{"compound": "Ca1 Cl2", "space_group": "P-3m1", "method": "vdW-DF3-opt2", "computed band gap [eV]": 5.1, "measured": "Ca1 Cl2 (Pnnm): band gap 10.5 eV (single crystal, XPS and quantum yield)"}
{"compound": "PdIrF8", "space_group": "P4212", "method": "GGA-PBE", "computed band gap [eV]": 0.0}
{"compound": "alpha-LiNbWO₆", "method": "GW (G0W0 from r²SCAN)", "computed band gap [eV]": 4.0}
{"compound": "CsCuCrSe3", "space_group": "Cmcm", "method": "GGA-PBE", "computed band gap [eV]": 0.0}
{"compound": "Fe2 O7 P2", "space_group": "C2/c", "method": "r²SCAN+U", "computed band gap [eV]": 3.2}
{"compound": "Br2 Cl2 Cs2 Cu1", "space_group": "I4/mmm", "method": "r²SCAN+rVV10", "computed band gap [eV]": 0.0}
{"compound": "NdRhSb", "space_group": "P-62m", "method": "r²SCAN", "remark": "4f levels left out", "computed band gap [eV]": 0.0}
{"compound": "rock-salt CaTe", "space_group": "Fm-3m", "method": "HSEsol", "computed band gap [eV]": 2.2, "measured": "optical gap 4.1 eV"}
{"compound": "Ge1 Mg1 P2", "space_group": "Pna2₁", "method": "r²SCAN", "computed band gap [eV]": 1.7, "measured": "Ge1 Mg1 P2 (sphalerite, F-43m): band gap 2.0 eV"}
{"compound": "LiNiMn2F7", "space_group": "Imma", "method": "r²SCAN+U", "computed band gap [eV]": 4.0}
{"compound": "Ag1 Cl6 Tc1", "space_group": "C2", "method": "HSE06+D3", "computed band gap [eV]": 0.6}
{"compound": "Br6 Cs2 Pt1", "space_group": "Fm-3m", "method": "GGA-PBE", "computed band gap [eV]": 1.4, "measured": "optical gap 1.88 eV (powder)"}
{"compound": "Hf2 Lu1 O8 Ta1", "space_group": "P1", "method": "DD-r²SCANH with spin-orbit coupling", "computed band gap [eV]": 6.0}
{"compound": "H1 O1 Rb1", "space_group": "Cmc2₁", "method": "HSE", "computed band gap [eV]": 5.4}
{"compound": "K2 O3 S1", "space_group": "P-3m1", "method": "an optimally tuned hybrid", "computed band gap [eV]": 8.6}
{"compound": "Ba2 Cl1 In1 O3", "space_group": "P4/nmm", "method": "HSE", "computed band gap [eV]": 3.5}